First-principles data

monoclinic Ca₅As₈ [C2/m, No. 12]
functional: r2SCAN
ΔHf: -1.00 eV/atom

trigonal LaSc₂NO₂ [P3̄m1, No. 164]
functional: RPA@r2SCAN
ΔHf: -2.76 eV/atom

triclinic Sr₃CaN₄H₂ [P1, No. 1]
functional: PET-OMat-S (machine-learned potential)
ΔHf: -0.59 eV/atom

Y5Ge2O12 [C2/m]
functional: SOGGA
ΔHf: -2.98 eV/atom

trigonal Zn₆Se₅O [P31m, No. 157]
functional: r2SCAN
ΔHf: -0.92 eV/atom

monoclinic AgZn₂AlSeS₃ [Cm, No. 8]
functional: PET-MAD-S 1.6 (machine-learned potential)
ΔHf: -0.92 eV/atom

monoclinic SrCd₂PbTeSe₃ [Pm, No. 6]
functional: PBEsol
ΔHf: -0.81 eV/atom

tetragonal Pd₂Ag₂Al [I4/mmm, No. 139]
functional: mBEEF
ΔHf: -0.57 eV/atom

Hf3ZrTi2N6 [P-6m2]
functional: MS-PBEl
ΔHf: -1.59 eV/atom

rhombohedral CdGa₄Sb₄Te [R3m, No. 160]
functional: r2SCAN
ΔHf: -0.28 eV/atom

triclinic Si₂Sb₂TeSe₅ [P1, No. 1]
functional: MACE-MPA-0+D3(BJ) (machine-learned potential)
ΔHf: -0.30 eV/atom

CuNCO [Cmcm]
functional: r2SCAN+D4
ΔHf: 0.32 eV/atom

SrSc2O4 [Fd-3m]
functional: r2SCAN
ΔHf: -3.60 eV/atom

hexagonal NbRuGe [P6̄m2, No. 187]
functional: LDA
ΔHf: -0.43 eV/atom

hexagonal Rh₂Ge [P6̄2m, No. 189]
functional: r2SCAN
ΔHf: -0.37 eV/atom

tetragonal Hf₄PdCu [P4/mmm, No. 123]
functional: TM
ΔHf: -0.31 eV/atom

trigonal Cd₂Hg₂SSe₃ [P3m1, No. 156]
functional: PBEsol
ΔHf: -0.39 eV/atom

monoclinic Ga₂Al₄N₃As₃ [Cm, No. 8]
functional: TM
remark: doubtful: it includes the strain energy of another functional's geometry
ΔHf: -0.45 eV/atom

tetragonal TiHf₂Ga [P4/mmm, No. 123]
functional: PBEsol
ΔHf: -0.29 eV/atom

hexagonal VSn [P6/mmm, No. 191]
functional: LDA
ΔHf: -0.09 eV/atom

tetragonal AgZn₂InSe₄ [I4̄2m, No. 121]
functional: r2SCAN+SOC
remark: doubtful: it includes the strain energy of another functional's geometry
ΔHf: -0.67 eV/atom

hexagonal Mg₄Nb₂O₉ [P6₃/m, No. 176]
functional: PBEsol
ΔHf: -2.75 eV/atom
experiment: Mg4Nb2O9 (P-3c1): formation enthalpy -4424 kJ/mol, or -3.057 eV/atom (powder, DSC heat of reaction of MgO with Nb2O5)

CaAl [Cmcm]
functional: r2SCAN
remark: doubtful: it relaxed to a cell whose proportions differ from the given one's by over 8%
ΔHf: -0.26 eV/atom

trigonal Cd₆Be₂Se₅Te₃ [P3m1, No. 156]
functional: r2SCAN
ΔHf: -0.61 eV/atom

tetragonal ZnSnBi₂ [I4̄2d, No. 122]
functional: r2SCAN+rVV10
ΔHf: 0.08 eV/atom

In3GaAs3Sb [Pmm2]
functional: PET-MAD-S 1.6 (machine-learned potential)
ΔHf: -0.32 eV/atom

rhombohedral SrPd₃PtAg [R3m, No. 160]
functional: r2SCAN+SOC
ΔHf: -0.39 eV/atom

monoclinic Sc₆Pt₄AlGa [C2/m, No. 12]
functional: MACE-MPA-0 (machine-learned potential)
ΔHf: -1.04 eV/atom

Sc2Al3AgSe8 [Imm2]
functional: rev-vdW-DF2
ΔHf: -1.05 eV/atom

La3Pt6CuAu2 [C2/m]
functional: WC
remark: doubtful: it includes the strain energy of another functional's geometry
ΔHf: -0.67 eV/atom

orthorhombic Nb₄AsP₃ [Pmm2, No. 25]
functional: MS-PBEl
ΔHf: -0.93 eV/atom

monoclinic FrAu₂CuS₂ [C2/m, No. 12]
functional: r2SCAN
ΔHf: -0.59 eV/atom